Computed values

[LDA] Al₂B₃N₂P₃ [Cm, No. 8], -1.5% uniaxial strain along [010]: volume = 12 Å³/atom
[MACE-MPA-0+D3(BJ) (machine-learned potential)] ordered In₀.₇₅Al₀.₂₅Sb₀.₅As₀.₅ [C2, No. 5], -1.6% biaxial strain in the (100) plane: volume = 30 Å³/atom
[GGA-PBEsol] BiIn₃O₆ [R3, No. 146]: hole mass (harmonic mean over directions) = 2.227 m_e
[r2SCAN+D3(BJ)] zirconium tetrabromide (ZrBr₄) [P2/c, No. 13]: formation energy = -1.8 eV/atom; vs measured: ZrBr4 (cubic, Pa-3): formation enthalpy = -760.7 kJ/mol (298 K)
[GGA-PBE] Zr₂AlN [P6₃/mmc, No. 194], +2% biaxial strain in the (0001) plane: lattice constant a = 3.318 Å, lattice constant c = 14.22 Å, density = 5.473 g/cm³, mean distance to the nearest neighbour = 2.466 Å, shortest distance from N to its first shell of neighbours = 2.290 Å, longest distance from N to its first shell of neighbours = 2.290 Å
[r²SCAN] CoInCu [P3m1] (remark: doubtful: it includes the strain energy of another functional's geometry): formation energy = 0.4 eV/atom
[PET-OMat-S (machine-learned potential)] Sc₄Y₃N₇ [Cm, No. 8] (remark: without LO-TO splitting): highest zone-center phonon frequency = 593 cm-1
[GGA-PBEsol] CrPb₂O₅ [C2/m, No. 12], +1.6% uniaxial strain along [100]: lowest optical phonon at the zone centre (negative if imaginary) = 34.56 cm⁻¹, mean electronic relative permittivity = 5.402, long-wavelength refractive index (mean over directions) = 2.324; vs measured: unstrained CrPb2O5 (phoenicochroite, C2/m): refractive index = 2.44 (at 589 nm, middle principal value)
[PBE+U] Sr2Zn2MnF12 [P-1]: lattice constant a = 5.736 Å, lattice constant b = 6.345 Å, lattice constant c = 7.551 Å
[GGA-PBE] CdZnBr4, sheet: electron affinity = 3.9 eV
[EAM (force field)] CoFe [R3̄m, No. 166]: volume = 11 Å³/atom; vs measured: CoFe (Pm-3m): volume = 11.66 Å³/atom (diffraction)
[PET-OMat-S (machine-learned potential)] ReO3-type tungsten trioxide, +3% biaxial strain in the (001) plane, other dimensions held: lowest optical phonon at the zone centre (negative if imaginary) = -230.8 cm⁻¹